DFT results

[PET-OMat-S (machine-learned potential)] Pd5AgP (P4/mmm): volume per atom = 16 Å^3/atom
[r2SCAN] Sr2ZrTiO6 (P4/mmm): D_calc = 5.164 g/cm^3, mean nearest-neighbour distance = 2.143 Å, a-axis length = 4.052 Å, c-axis lattice parameter = 8.036 Å, mean Sr-site bond distance (CN = 12) = 2.858 Å
[HISS] ZnCrF6 (R-3): volume per atom = 13 Å^3/atom
[HSE06] Zr2Pt2GaBi (I-42d), biaxial ε∥ = +2%, (110) plane: a-axis length = 6.350 Å, c-axis lattice parameter = 12.89 Å, D_calc = 10.89 g/cm^3, mean nearest-neighbour distance = 2.685 Å, shortest bond length from Zr to its first coordination sphere = 2.648 Å, distance from zirconium to the furthest atom in its first coordination sphere = 3.360 Å
[SCAN+rVV10] Ag3PtGa3Ge2 (P-62m): enthalpy of formation = 0.0 eV per atom
[PET-MAD-S 1.6 (machine-learned potential)] Pt2NiSi3 (R3m), -3% biaxial (11-20) strain at constant perpendicular cell length: elastic strain energy = 32.19 meV/atom, average in-plane stress (tensile positive) = -11.97 GPa
[HSE06+D3] C7H5NO5 (P-1), +1.6% biaxial strain in the (100) plane, other dimensions held: effective mass of electrons = 3.49 m_e
[PET-MAD-S 1.6+D3(BJ) (machine-learned potential)] Pt3Nb2S8 (P-3m1): Hill-averaged shear modulus GH = 6.37 GPa, isotropic Young's modulus in the Voigt–Reuss–Hill (VRH) scheme = 17.46 GPa, elastic constant C11 = 39.92 GPa, elastic constant C12 = 16.32 GPa, elastic constant C13 = 14.76 GPa, elastic constant C33 = 33.27 GPa
[LDA] CaFeNiSi2 (I-4m2): electronic density of states near the Fermi level (within about 0.4 eV) = 0.617 states/eV per atom
[r2SCAN] ordered Si1.5Ge0.5C (Cmc21): mh* (harmonic average over directions) = 0.553 m_e
[PET-OMat-S (machine-learned potential)] CoZrNi2Si4 (Pmm2) (remark: doubtful: it relaxed to a cell whose proportions differ from the given one's by over 8%): volume per atom = 13 Å^3/atom
[WC] antiperovskite Ti3InN, biaxial ε∥ = -1.2%, (111) plane: calculated band gap = 0.0 eV
[PBEsol] Ag5Al4 (Immm) (remark: without LO-TO splitting): highest optical phonon frequency at Γ = 287 1/cm
[PBEsol] MoAu3Te4 (P-43m): D_calc = 8.835 g/cm^3, mean nearest-neighbour distance = 2.673 Å, a-axis length = 6.082 Å, mean Au-site bond distance (CN = 4) = 2.666 Å
[MACE-MPA-0 (machine-learned potential)] NaO2I (C2/c): enthalpy of formation = -0.9 eV per atom
[r2SCAN] rock salt CdO: volume per atom = 13 Å^3/atom [experiment: volume = 12.94 Å³/atom (diffraction)]
[PBEsol] VCrPt14 (Imm2): net spin moment = 0.2 μ_B/atom
[HSE06] Sr3SiO (Pnma): calculated band gap = 0.8 eV [experiment: band gap = 0.84 eV (powder, diffuse reflectance)]
[PBEsol] Ba2SeH2 (I4/mmm), +1.6% strain along the [100] axis, no transverse cell relaxation (remark: doubtful: two programs disagree under PBEsol): mh* (harmonic average over directions) = 2.261 m_e
[HSE06] PbZn2STe2 (Imm2): calculated smallest direct gap = 1.938 eV
[PBEsol] Mg2SnO4 (I-42d) (remark: doubtful): mh* (harmonic average over directions) = 2.721 m_e
[PBEsol] RuCo3Pt2Ni2 (P-4m2), at 4 GPa: electronic density of states near the Fermi level (within about 0.2 eV) = 1.353 states/eV per atom, spin polarization P close to the Fermi level = -28.68 %, largest atomic spin magnetic moment = 1.670 μ_B
[r2SCAN] Ta3MoCo3Al (P-6m2): enthalpy of formation = 0.3 eV per atom
[HSE06] MgAuSb (F-43m), biaxial ε∥ = +1%, (001) plane: calculated band gap = 0.0 eV